DFT results

A Cl substitutional on S (site 7 of 8) in MgZn3S4 [P3m1, trigonal] (1 of 24 replaced) was studied in HSE06, where its computed widest gap near the Fermi level equals 2.973 eV and its computed gap between filled and empty levels equals 0.000 eV. Experimentally, Zn0.75Mg0.25S (alloy, P63mc) has a band gap of 3.95 eV (film, 300 K, optical transmission).
Within HSE06, the neutral Rb vacancy in RbK2Cu3As2 [R-3m, rhombohedral] (32-atom host supercell) is found to have a computed widest gap near the Fermi level of 1.651 eV and a computed gap between filled and empty levels of 0.000 eV.
A neutral Hf antisite on the Ti site (site 1 of 2) in HfTi2SiO8 [Cmm2, orthorhombic] (48-atom host supercell) was studied in HISS, where its computed widest gap near the Fermi level equals 4.280 eV and its computed gap between filled and empty levels equals 4.280 eV.
Within PBEsol, Sc3In2AlN6 [Pm] (remark: doubtful: it relaxed to a cell whose proportions differ from the given one's by over 8%) is found to have a computed widest gap near the Fermi level of 0.776 eV and a computed gap between filled and empty levels of 0.776 eV.
A neutral K antisite on the Na site in KNaLi2S2 [P4mm, tetragonal] (24-atom host supercell) was studied in HISS, where its computed widest gap near the Fermi level equals 4.392 eV and its computed gap between filled and empty levels equals 4.392 eV.
An In substitutional on Zr in ZrO2 (zirconium oxide) [Pca21, orthorhombic] (1 of 8 replaced) was studied in HSE06 (remark: doubtful: the result may owe much to the strain of another method's geometry), where its computed widest gap near the Fermi level equals 4.760 eV, its computed gap between filled and empty levels equals 0.295 eV and its largest spin moment on one atom equals 0.416 μB. In experiments on undoped ZrO2 (phase not stated), the band gap is 5.8 eV.
The neutral As vacancy (site 4 of 5) in Al7P2As5 [Cm, monoclinic] (42-atom host supercell) was studied in DD-RSH-CAM, where its computed widest gap near the Fermi level equals 0.924 eV, its computed gap between filled and empty levels equals 0.615 eV, its net spin moment of the cell equals 1 μB and its largest spin moment on one atom equals 0.098 μB.
Ge substituting for Mn in Rb2MnF5 [P4/mmm] (1 in 4) was studied in BEEF-vdW (remark: doubtful: the moment doesn't fit the electron count, so bands are partly filled on this k-mesh), where its computed widest gap near the Fermi level equals 1.016 eV and its computed gap between filled and empty levels equals 0.000 eV.
A Zn substitutional on Ga (site 3 of 5) in InGa5AlP7 [Imm2, orthorhombic] (1 of 10 replaced) was studied in HSE06, where its computed widest gap near the Fermi level equals 1.748 eV and its computed gap between filled and empty levels equals 0.000 eV.
Within HSE06, RbBr4 [P1, triclinic] (remark: doubtful: this method may have relaxed the cell to another structure than the given one) is found to have a computed widest gap near the Fermi level of 3.310 eV and a computed gap between filled and empty levels of 3.310 eV.
Within SOGGA11, Se substituting for O (site 2 of 3) in UCd2O5 [C2/c] (1 in 20) is found to have a computed widest gap near the Fermi level of 1.461 eV and a computed gap between filled and empty levels of 1.461 eV.
PtPdS4 [C2/m] was studied in SG4, where its computed widest gap near the Fermi level equals 0.531 eV and its computed gap between filled and empty levels equals 0.531 eV.
WMo3S6Te2 [Pm, monoclinic] was studied in mBEEF, where its computed widest gap near the Fermi level equals 0.978 eV and its computed gap between filled and empty levels equals 0.978 eV.
Within PBEsol, a Rb substitutional on Na in double perovskite NaMgLaWO6 [C2/m, monoclinic] (1 of 4 replaced) is found to have a computed widest gap near the Fermi level of 3.108 eV and a computed gap between filled and empty levels of 3.108 eV.
P substituting for Cu in chalcopyrite CuAlSe2 [I-42d] (1 in 10) was studied in HSE06, where its computed widest gap near the Fermi level equals 1.623 eV and its computed gap between filled and empty levels equals 1.623 eV. When undoped CuAlSe2 (chalcopyrite, I-42d) is measured, the band gap is 2.67 eV (298 K).
A neutral N vacancy (site 1 of 3) in GaAlBN3 [Cmc21] (24-atom cell) was studied in HSE06 (remark: doubtful: a missing or small moment may come from starting with too little spin, or none), where its computed widest gap near the Fermi level equals 2.188 eV, its computed gap between filled and empty levels equals 0.000 eV, its net spin moment of the cell equals 0.000 μB and its largest spin moment on one atom equals 0.000 μB.
Within r2SCAN+D3(BJ)-ATM, a N substitutional on O (next to 2 La, 1 Lu and 1 Y) in La3Y2LuO9 [P3m1, trigonal] (11.1% N substitution) is found to have a computed widest gap near the Fermi level of 1.195 eV and a computed gap between filled and empty levels of 1.195 eV.
A Pb substitutional on Ge (site 2 of 2) in SnGeTe2 [Pm, monoclinic] (1 of 8 replaced) was studied in LDA, where its computed widest gap near the Fermi level equals 0.336 eV and its computed gap between filled and empty levels equals 0.336 eV.
Within HSE06, a Cl substitutional on S in CsCu3S2 [P-3m1, trigonal] (1 of 12 replaced) is found to have a computed widest gap near the Fermi level of 1.178 eV, a computed gap between filled and empty levels of 1.109 eV, a net spin moment of the cell of 1 μB and a largest spin moment on one atom of 0.135 μB.
A N substitutional on S (site 1 of 3) in Pb5SnS3Se3 [Pmm2, orthorhombic] (1 of 12 replaced) was studied in r²SCAN, where its computed widest gap near the Fermi level equals 0.203 eV and its computed gap between filled and empty levels equals 0.000 eV.
A Sr substitutional on K in K2H2FeOF5 [C2/c, monoclinic] (1 of 8 replaced) was studied in r²SCAN, where its computed widest gap near the Fermi level equals 2.356 eV and its computed gap between filled and empty levels equals 0.000 eV.
Cs2Sr2PAs [P4mm, tetragonal] was studied in HSE06, where its computed widest gap near the Fermi level equals 1.733 eV and its computed gap between filled and empty levels equals 1.733 eV.
Within r²SCAN, a neutral Cu-on-Na antisite in RbNaCuP [P21/m] (32-atom cell) is found to have a computed widest gap near the Fermi level of 0.900 eV and a computed gap between filled and empty levels of 0.900 eV.
Lu substituting for Ac in AcIrH6 [R-3m] (1 in 4) was studied in PBEsol0, where its computed widest gap near the Fermi level equals 4.452 eV and its computed gap between filled and empty levels equals 4.452 eV.